First-principles data

| Formula | Symmetry | System | Method | Result | measured |
|---|---|---|---|---|---|
| L21 Ni2MnSn | - | - | DFT-LDA | enthalpy of formation -0.06 eV atom⁻¹ | formation enthalpy -118.8 kJ/mol (298 K, direct reaction calorimetry) |
| trigonal InAl3N4 | P3m1, #156 | at 5 GPa | DFT (PBEsol) | effective mass of electrons 0.28 m₀ | - |